formula  symmetry  system  functional  result  lab value
SrC$_{6}$F  #187  -  r²SCAN  electron-phonon resistivity at 300 K 6.9 μΩ·cm  -
chalcopyrite MgSnAs$_{2}$  -  -  r2SCAN+rVV10  magnetic moment per atom 0.00 Bohr magnetons per atom  -
Pd$_{2}$CuSn  #123  -  r²SCAN  shear modulus G 50 GPa; Young's modulus of elasticity 135 GPa  -
AgCuGa$_{2}$Se$_{4}$  #82  -  r²SCAN  phononic thermal conductivity κ$_{ph}$ parallel to the crystallographic a axis at 300 K from the BTE at the r2SCAN level 2.23 W m-1 K-1; phonon thermal conductivity along b at 300 K from r²SCAN Boltzmann transport calculations 2.23 W m-1 K-1; κ$_{L}$ along c at 300 K (r2SCAN-BTE) 2.10 W m-1 K-1; r2SCAN BTE mean free path Λ$_{50}$ at 50% thermal conductivity accumulation at 300 K 85.1 nm; direction-averaged phonon thermal conductivity of the isotopically pure crystal at 300 K from the Boltzmann transport equation with r2SCAN 2.20 W m-1 K-1; four-phonon contribution to the total scattering rate of heat-carrying phonons at 300 K (BTE, r2SCAN) 19.5 %  -
KMnFeO$_{4}$  #11  (0 0 1) surface plane  r2SCAN+U  surface energy per unit area 0.51 J m⁻²  -
In$_{3}$As$_{2}$P  #156  -  r2SCAN+rVV10  magnetic moment per atom 0.00 Bohr magnetons per atom  -
HgCdTe2  F-43m  -  r2SCAN with spin-orbit coupling  E$_{inv}$ (r2SCAN, negative for inverted bands) -0.04 eV  -
Be$_{2}$B$_{2}$O$_{5}$  #4  -  r²SCAN  density 3.11 g cm⁻³; energy relative to the most stable decomposition products 33 meV per atom; cohesive energy 6.53 eV/atom  -
Sr2IrO4  Pbam  -  r²SCAN  formation enthalpy -2.12 eV/atom  -
CdGa25P25S  R3  -  r2SCANh  formation enthalpy -0.54 eV/atom  -
KYTe4  P4/nbm  start: r²SCAN, carriers: electrons  G0W0@r2SCAN  m$_{e}$* (G0W0, lightest direction) 0.41 m₀; electron effective mass m* from one-shot GW along the axis of largest mass 10.94 m₀; assured electron density-of-states effective mass (G0W0) 3.44 m₀; electron complexity factor (G0W0) 13.6; assured electron complexity factor (G0W0) 13.6  -
YBiMgGeO$_{6}$  #4  -  MPB, on r2SCAN with the gap of HSE06  shortest wavelength with anomalous dispersion in a waveguide 604 nm  -
LiVO$_{3}$  #161  -  DD-r2SCANH  calculated E$_{gap}$ 4.16 eV  LiVO3 (C2/c): band gap = 3.1 eV (powder, 295 K, diffuse reflectance)
CuTiO$_{3}$  #9  -  HSE06, on the structure from r2SCAN+U  ε$_{∞}$ 5.45  -
CaPb$_{4}$Se$_{5}$  #166  -  Boltzmann equation in r2SCAN+rVV10  fractional contribution of intermode tunnelling to κ$_{ph}$ at T = 300 K from the phonon Boltzmann equation in r2SCAN 26.71 %; r2SCAN Boltzmann-transport lattice thermal conductivity anisotropy (highest/lowest direction) at 300 K 1.03; lattice thermal conductivity along the least conductive direction at 300 K (BTE, r2SCAN) 1.08 W m-1 K-1; average phonon linewidth-to-frequency ratio at 300 K from the Boltzmann transport equation with r2SCAN 6.22 %; Tr(κ$_{L}$)/3 at 300 K from DFT (r2SCAN) and the Boltzmann transport equation 1.10 W m-1 K-1  -
ZnSnN$_{2}$  #115  -  HSE06 with spin-orbit coupling where it matters, over all directions  electron band mass 0.12 m₀  -